Simulation summary

In2Sn17 (C2, No. 5); DFT (r2SCAN); formation energy: 0.07 eV per atom
GaGeSiAs (R3m, No. 160); DFT (r2SCAN) (remark: without LO-TO splitting); highest zone-center phonon frequency: 401 cm⁻¹
Sr2AuTaO6 (I4/m, No. 87); DFT (r2SCAN); electronic permittivity: 5.26; lowest optical vibration at Γ: -105 cm⁻¹; highest vibration at Γ, with the longitudinal shift: 843 cm⁻¹
RuSeS (P213); DFT (r2SCAN) (remark: without LO-TO splitting); highest zone-center phonon frequency: 368 cm⁻¹
Li2TlAlS4 (I-4, No. 82); a calculation of effective masses (r2SCAN on HSE06's structure, without spin-orbit coupling); mean hole mass: 1.49 mₑ; density-of-states mass of the electrons: 0.50 mₑ; electron mass in the lightest direction: 0.45 mₑ; electron mass in the heaviest direction: 0.76 mₑ; electrons' distance to the next band at their edge: 1.78 eV; density-of-states mass of the holes: 5.27 mₑ
Rb2Al2Sb2O7 (P-3m1, No. 164); DFT (r2SCAN); volume: 18.1 Å³ per atom
ordered Ba0.75Sr0.25Sn0.75Si0.25 (C2/m, No. 12); DFT (r2SCAN); net magnetic moment: 0.00 μB per atom
PtBeGe (C2221, No. 20); DFT (r2SCAN); net magnetic moment: 0.00 μB per atom
Ni3MnO4 (Cmmm); a learned potential, quasi-harmonic to first order, on a structure that the potential relaxed and DFT didn't; mean linear thermal expansion at 300 K by a learned potential: 10.1 10⁻⁶/K; mean linear thermal expansion from 300 to 1000 K by a learned potential: 11.7 10⁻⁶/K; mean Grüneisen parameter at 300 K by a learned potential: 1.65; thermal pressure coefficient at 300 K by a learned potential: 5.92 MPa/K; thermal expansion along a at 300 K by a learned potential: 9.6 10⁻⁶/K; thermal expansion along b at 300 K by a learned potential: 10.5 10⁻⁶/K
ThUC2 (R-3m); DFT (r2SCAN); depth of absorption at 30.4 nm by TDDFT: 20.2 nm; depth of absorption at 58.4 nm by TDDFT: 8.0 nm; reflectance at 30.4 nm by TDDFT: 2.08 %; reflectance at 58.4 nm by TDDFT: 10.0 %
ReBeB2 (P-6m2); DFT (r2SCAN); density: 10.02 g/cm³; cohesive energy: 6.13 eV/atom; states at Fermi level: 0.28 per eV per atom
Pb2InSe2Br (P3m1); r2SCAN+rVV10; formation energy: -0.66 eV per atom
RhIrCuGe (F-43m); DFT (r2SCAN); volume: 13.2 Å³ per atom
YbThNi2Sn (Imm2, No. 44); DFT (r2SCAN); net magnetic moment: 0.00 μB per atom
PbLuCuS3 (Cmcm, No. 63); DFT (r2SCAN); net magnetic moment: 0.00 μB per atom
spinel MgSc2Te4; hybrid DFT (HSE06); calculated least direct gap: 1.13 eV
SmO(OH) (R3m); DFT (r2SCAN) (remark: 4f moments left out); net magnetic moment: 0.00 μB per atom
RbNaTiTe3 (Cmcm, No. 63); r2SCAN+rVV10; volume: 37.4 Å³ per atom
Ba3N4 (C2); r2SCAN+rVV10; width of the clear window above the lowest plasmon: 0.00 eV; width of the hyperbolic range of photon energy: 1.44 eV; chroma C*: 16; lightness L*: 71; redness a*: 0.00; yellowness b*: 16
NaTlAl2Te4 (I422, No. 97); r2SCAN+rVV10 (remark: without LO-TO splitting); highest zone-center phonon frequency: 343 cm⁻¹
BaPbW2O8 (I-4); DFT (r2SCAN); density: 7.30 g/cm³; energy above competing phases: 6 meV/atom; cohesive energy: 6.10 eV/atom
ordered Ga0.5Al1.5O3 (R3, No. 146), temperature: 300; self-consistent phonons (a learned potential corrected by r2SCAN, on DFT's structure as the potential relaxed it when warm); lowest static frequency in the superlattice at 300 K by SCPH in a potential corrected to r2SCAN: 125 cm⁻¹; static frequency of the softest mode that doubles the cell at 300 K by SCPH in a potential corrected to r2SCAN: 162 cm⁻¹; static frequency of the lowest optical mode at Γ at 300 K by SCPH in a potential corrected to r2SCAN: 219 cm⁻¹; static frequency of the lowest optical mode at Γ, if it's polar, at 300 K by SCPH in a potential corrected to r2SCAN: 219 cm⁻¹; anharmonicity σ at 300 K by SCPH in a potential corrected to r2SCAN: 0.18; volume at 300 K by SCPH in a potential corrected to r2SCAN: 8.87 Å³ per atom
BaIr2P2 (I4/mmm); DFT-PBEsol; volume: 19.4 Å³ per atom [experiment: volume = 19.58 Å³/atom (diffraction)]
chromium(II) fluoride (P21/c, No. 14); r2SCAN+U; net magnetic moment: 1.33 μB per atom